DFT results

* trigonal BrI2Na3 in P-3m1, #164, +2% biaxial strain in the (0001) plane: DFT (PBE) strain normal to the (0001) plane -1.729 %
* C in Fd-3m, -1.5% biaxial strain in the (111) plane: DFT (PBE) theoretical smallest direct gap 5.298 eV; vs experiment: unstrained C (diamond, Fd-3m): smallest direct gap = 7.3 eV
* WZ indium arsenide: DFT (PBEsol) (remark: doubtful) elastic constant C44 20.86 GPa, Poisson's ratio (Hill average) 0.305, Vickers hardness (empirical estimate) 3.747 GPa, longitudinal speed of sound in a polycrystal 3.983 km/s, transverse speed of sound in a polycrystal 2.109 km/s, elastic Debye temperature 230.4 K; vs experiment: InAs (F-43m): Poisson's ratio = 0.28 (polycrystal), Knoop hardness = 4.22 GPa, longitudinal speed of sound = 4.35 km/s, transverse speed of sound = 2.35 km/s; InAs (sphalerite, F-43m): Debye temperature = 249 K (0 K)
* Sn3Ge3Si6N16 in P1: SCAN (remark: doubtful) hole mass (harmonic mean over directions) 1.742 m_e
* orthorhombic ordered NaCrP0.25As0.75 in Pmm2, #25, +0.8% uniaxial strain along [001]: DFT (PBE) theoretical band gap 0.0 eV
* orthorhombic platinum silicide, +1% biaxial strain in the (001) plane: SevenNet-0 (machine-learned potential) volume 16 Å³/atom; vs experiment: unstrained PtSi (Pnma): volume = 14.79 Å³/atom (diffraction)
* GaCoO3 in Pm-3m: DFT (PBEsol) density of states within about 0.2 eV of the Fermi level 0.714 states/eV per atom, spin polarisation near the Fermi level -63.11 %
* orthorhombic Pd12SbSn3 in Pmm2, #25: LAK theoretical band gap 0.0 eV